Computed values

compound	space group	system	method	remark	result	experiment
C$_{10}$H$_{3}$Br$_{2}$Cl$_{2}$IN$_{2}$	P1	-	r2SCAN+rVV10	doubtful	hole mass (harmonic mean over directions) 8.096 m_e	-
PuSi	F-43m	-	HSE06	not the ground state	net moment 2.23 μB/atom	PuSi (Pnma): saturation moment per atom = 0.165 μB (saturation magnetisation)
Ag3AlF8	C222	-2% uniaxial strain along [100]	AM05	-	density of states within about 0.4 eV of the Fermi level 0.532 states/eV per atom	-
C$_{6}$Cl$_{2}$N$_{2}$S$_{4}$	P2$_{1}$/c	at 6 GPa	r2SCAN+D4	-	mean electron mass 0.87 m_e	-
Sb$_{3}$AsS$_{3}$	P2$_{1}$/m	-	PET-MAD-S 1.6 (machine-learned potential)	-	volume 27.2 Å³/atom	-
HfZrS$_{4}$	P-3m1	-	PET-OMat-S+D3(BJ) (machine-learned potential)	-	volume 21.7 Å³/atom	-
CaGe2Te3	Immm	-	MACE-MPA-0 (machine-learned potential)	-	volume 29.5 Å³/atom	-
La$_{2}$Ti$_{2}$HfZrPt$_{4}$	C222	-	HSE06	-	elastic Debye temperature 231.1 K	-